Simulation summary

Q: What does r2SCAN meta-GGA give for the (10-10) surface of CdZn2S2Se (P63mc) (3.4 Å film)?
A: The electron affinity is 3.25 eV.

Task: estimate the v2-sregTM result for ZnTi2O (001) (Cmcm, #63) (8.2 Å film).
Answer: work function 3.76 eV

Task: estimate the PET-MAD-S 1.6 (machine-learned potential) result for K2FrAs (Fm-3m, #225).
Answer: volume 36.5 Å³/atom

Task: estimate the PBEsol+DMFT result for a neutral B vacancy in Cr2CoB2 (P4/mbm) (40-atom cell).
Answer: largest lasting moment of a d shell in the paramagnet 0.676 μB and largest instantaneous moment of a d shell 2.022 μB

Task: estimate the HSEsol result for AlPtBa2 (11-20) (R3m, #160) (8.9 Å film).
Answer: density of states within about 0.2 eV of the Fermi level 0.554 states/eV per atom

Task: estimate the N12 result for neutral W on the vanadium site (W_V) in WVNb2C3 (R3m, #160) (28-atom cell, from the pure elements) (remark: doubtful: it includes the strain energy of another functional's geometry).
Answer: defect formation energy 0.25 eV

Task: estimate the HSE06 hybrid DFT result for a Sb dopant on a Si site (Sb_Si) in Ni3Pd3GeSi2 (P31m, #157) (1 in 6) (remark: doubtful: it includes the strain energy of another functional's geometry).
Answer: substitution energy 0.89 eV

Q: What does PBEsol+DMFT give for Sb substituting for Ti in 1T-TiS2 (P-3m1) (1 in 9)?
A: The largest lasting moment of a d shell in the paramagnet is 0.042 μB and the largest instantaneous moment of a d shell is 1.410 μB.

Task: estimate the DFT-LDA result for a neutral Te-site vacancy (V_Te) (site 1 of 4) in Zn5HgTe6 (R3, #146) (24-atom cell, from the pure elements) (remark: doubtful: it includes the strain energy of another functional's geometry).
Answer: defect formation energy 2.25 eV

Task: estimate the AM05 result for a neutral Ga-site vacancy (V_Ga) in GaPdRhTi (I-4m2, #119) (32-atom cell) (remark: doubtful: the average over energy may be far from the value at the Fermi level itself, and can even change the other way).
Answer: density of states within about 0.4 eV of the Fermi level 0.495 states/eV per atom

Q: What does TPSS give for VTiGe (I4/mmm, #139)?
A: The density of states within about 0.4 eV of the Fermi level is 0.642 states/eV per atom.

Task: estimate the rev-vdW-DF2 result for the (110) surface of Rh4Cu (I4/m) (12.6 Å film).
Answer: work function 5.08 eV

Q: What does r2SCAN meta-GGA give for Hf2TiRu6Fe3C3 (C2/m)?
A: The density is 10.84 g/cm³, the mean distance to the nearest neighbour is 2.121 Å, the lattice constant a is 9.523 Å, the lattice constant b is 5.707 Å, the lattice constant c is 6.860 Å and the β of the conventional cell is 93.12 °.

Q: What does G0W0+BSE give for GaAlMgO4 (Imma, #74)?
A: The refractive index at 589 nm with excitons is 1.809.

Task: estimate the HSE06 hybrid DFT result for the (110) surface of Hf4MnRh3 (P4/mmm) (11.4 Å film).
Answer: work function 4.23 eV

Task: estimate the HSE06 hybrid DFT result for tetragonal SrZrO3 (I4/mcm).
Answer: volume 13.9 Å³/atom
In experiments on SrZrO3 (Pnma), the volume is 13.79 Å³/atom (diffraction).

Task: estimate the HISS+SOC result for the (100) surface of HfAuAg (P4/nmm) (8.6 Å film).
Answer: work function 3.66 eV

Task: estimate the SG4 result for Sc4SbS4 (C2/m) (remark: doubtful: it includes the strain energy of another functional's geometry).
Answer: energy of formation -1.67 eV/atom

Task: estimate the r2SCAN meta-GGA result for In6N5As (P31m, #157).
Answer: lattice constant a 6.349 Å and lattice constant c 5.930 Å

Task: estimate the HSEsol result for the (001) surface of NiTa2O6 (P42/mnm) (18.0 Å film).
Answer: theoretical band gap 3.79 eV

Task: estimate the optPBE-vdW result for the (110) surface of Sc2HfPd3Ge3 (Amm2) (7.3 Å film) (remark: doubtful: it includes the strain energy of another functional's geometry).
Answer: surface energy 1.77 J/m2

Task: estimate the GGA-PBEsol result for the (110) surface of PuTe (Fm-3m) (6.5 Å film).
Answer: surface energy 0.96 J/m2

Task: estimate the HSEsol result for the (11-20) surface of La2Sc3 (R-3m) (5.1 Å film) (remark: doubtful: it includes the strain energy of another functional's geometry).
Answer: surface energy 1.12 J/m2

Q: What does HSEsol give for Ta2PtCoCu2Al2 (P-4m2)?
A: The density of states within about 0.4 eV of the Fermi level is 0.250 states/eV per atom.

Task: estimate the vdW-DF result for AlPd2Sr (Pmmn, #59) (remark: doubtful: it includes the strain energy of another functional's geometry).
Answer: energy of formation -0.85 eV/atom

Q: What does r2SCAN meta-GGA give for neutral interstitial Au (Au_i) in ordered Rb0.5K1.5AuP (Pm, #6) (32-atom cell, from the pure elements) (remark: doubtful)?
A: The defect formation energy is 1.56 eV.

Q: What does r2SCAN meta-GGA give for a Ga dopant on a Zn site (Ga_Zn) in Al2ZnAu4La (R-3m, #166) (1 in 4)?
A: The lattice constant a is 4.398 Å, the lattice constant c is 27.72 Å, the mean distance from the doped site to its 8 nearest neighbours is 2.716 Å and the change in volume per atom is 0.346 %.

Q: What does r2SCAN+SOC give for ordered LaP0.8As0.2 (100) (Immm, #71) (8.5 Å film)?
A: The ionization energy is 3.47 eV.

Q: What does r2SCAN meta-GGA give for Ni2CuPt6WMo2 (Cmmm, #65)?
A: The theoretical band gap is 0.00 eV.

Q: What does HISS give for the (010) surface of CsK2Br3 (Immm) (3.4 Å film)?
A: The theoretical band gap is 5.70 eV.

Q: What does GGA-PBEsol give for Mn substituting for Pd in PtPdCu6 (P4/mmm) (1 in 4)?
A: The substitution energy is 0.84 eV.

Q: What does DFT-LDA give for Sn2NiAuBa (100) (P4/nmm, #129) (4.7 Å film)?
A: The work function is 3.12 eV.